C6H6CdN10O2S (P-1): calculated and measured properties

Volume
- expt.: 12.39 Å³/atom (293 K, diffraction)
- calculated, r2SCAN+rVV10: 11.9 Å³/atom